vdW-DF-cx gives Sn4TeSe3 (Pm) a net magnetic moment μ of 0.00 μB/atom.
a learned potential, which relaxed it where DFT didn't predicts that Hf4Mo3Al (I4/mcm) has a volume after relaxation with a machine-learning potential only of 19.28 Å^3/atom, a formation energy ΔE_f predicted by a machine-learned interatomic potential (MLIP) for its own relaxed structure of 0.079 eV atom⁻¹ and an energy relative to competing phases after MLIP-only relaxation of 284 meV per atom.
r2SCAN meta-GGA gives TbCo2Ge2 (I4/mmm) a D_calc of 8.86 g/cm^3, a decomposition energy ΔE_d (compound minus competing phases) of -64 meV per atom and a density of states at the Fermi level of 0.50 per eV per atom.
HSE06 hybrid DFT predicts that KLaHfO4 (P4/nmm) has a calculated smallest direct gap of 5.11 eV.
r2SCAN meta-GGA predicts that URuAl (P-62m) has a heat of formation of -0.47 eV atom⁻¹.
r2SCAN meta-GGA predicts that CuGaCl4 (P-42c) has a r2SCAN electronic dielectric constant of 1.84.
VASP (PBE) predicts that Pd deposited on Pd(100) at 396 K at a rate of 0.001 ML/s has a terrace diffusion barrier of 0.737 eV, a log10 of the number of islands per cm² of 12.16, an uncovered fraction of the seed surface after depositing 1 ML of 29.7 % and a fraction of atoms exchanged into the seed layer of 0.0 %.
Experiment gives ZrC (Fm-3m) a work function of 3.5 eV. DFT (PBE) gives the rock salt zirconium carbide(100) surface (Fm-3m) a work function Φ of 4.09 eV.
Our DFT code (r2SCAN) predicts that Ge, doped with 10^20.28 cm⁻³ Ga, grown at 800 °C (remark: an upper limit) has a compensating charge density (log10 of the value in cm⁻³) of 12.
r2SCAN meta-GGA predicts that the (001) surface of K3W2Co4As6 (I-4m2) (another cut) has a specific surface energy of 0.59 J m⁻².
Our DFT code (PBE) gives Pt/Rh(111) at +0.5% strain, 180 °C, 100 Pa (remark: counted from water less hydrogen) a ΔE(O*) of 1.88 eV.
r2SCAN+rVV10 gives Bi5SbO8(PO4)2 (P2) a volume per atom of 13.0 Å^3/atom.
r2SCAN+rVV10 predicts that PbCuBS3 (P213) has a net magnetic moment μ of 0.00 μB/atom.
rev-vdW-DF2 gives K2CuInCl6 (R3) a heat of formation of -1.48 eV atom⁻¹.
DFT (PBE) gives B2 ScRh a net magnetic moment μ of 0.00 μB/atom.
r2SCAN+rVV10 predicts that TiPtIn (F-43m) has a heat of formation of -0.65 eV atom⁻¹.
r2SCAN meta-GGA predicts that Pb2Bi2U2O11 (Pm) has a D_calc of 9.42 g/cm^3, a decomposition energy ΔE_d (compound minus competing phases) of 65 meV per atom and a cohesive energy per atom of 5.29 eV atom⁻¹.
r2SCAN meta-GGA gives C: diamond with 1 Si added and 2 C removed, structure 154912 an energy referenced to the starting point of -4.58 eV.
r2SCAN meta-GGA predicts that ScNiRu (Imma) has a volume per atom of 14.8 Å^3/atom.
r2SCAN+rVV10 gives NiInSbO6 (P312) a calculated VBM–CBM gap of 1.40 eV.
Our DFT code (PBEsol) predicts that Cu: the Cu(111) surface with 2 C and 3 O added, structure 8f0069 has an energy referenced to the starting point of -0.64 eV.
r2SCAN ΔSCF with a full core hole gives the F–Si–Si–H surface dimer under −1.6% strain a Si 2p XPS shift of the left-hand atom of 1.03 eV and a Si 2p core-level shift of the right atom of 0.20 eV.
r2SCAN+rVV10 predicts that Ba2P2S6 (P21/c) has a heat of formation of -1.40 eV atom⁻¹.
r2SCAN meta-GGA predicts that NaCaPd2P2 (Pmc21) has a volume per atom of 19.5 Å^3/atom.